Computed values

[HSE06@PBE] monoclinic HfO2 in P21/c, (001) surface, 10.5 Å film: electron affinity = 2.35 eV [experiment: HfO2 (phase not stated): electron affinity = 2.5 eV]
[LDA] α-GeSe in Pnma, 2D sheet, 1L nanosheet: electron affinity = 3.95 eV [experiment: GeSe (Pnma): electron affinity = 4.27 eV (ionisation energy less the band gap)]
[AM05] (110) rock-salt NaBr surface in Fm-3m, film thickness 6.3 Å: electron affinity = 1.80 eV [experiment: NaBr (Fm-3m): electron affinity = 0.4 eV (experimental parameter quoted from the review by Poole et al.)]
[GGA-PBE] stishovite (SiO2), (001)-oriented surface, film thickness 5.3 Å: electron affinity = 3.48 eV [experiment: SiO2 (amorphous): electron affinity = 0.9 eV (298 K)]
[HSE] Mg6SiSnGe in Imm2, (100) surface, 4.6 Å film: electron affinity = 3.05 eV
[HSE03] SnGeS4, 2D sheet: electron affinity = 5.32 eV
[WC] BiSb3Se4Te2, 2D sheet: electron affinity = 4.95 eV
[r²SCAN] (100) LiBGeO4 surface in I-4, film thickness 6.8 Å: electron affinity = 2.79 eV
[r²SCAN] (100) Ti2CaSrO6 surface in I-42m, film thickness 10.8 Å: electron affinity = 3.50 eV
[HSE06@PBE] wurtzite ZnO in P63mc, (10-10) surface, 5.6 Å film: electron affinity = 4.38 eV [experiment: electron affinity = 4.6 eV ((10-10) face)]
[PW91] (010) ZnCd3Se2Te2 surface in Cm, film thickness 11.1 Å: electron affinity = 4.18 eV
[SCAN] BiScSb2Se3Te3, 2D sheet (remark: doubtful): electron affinity = 4.75 eV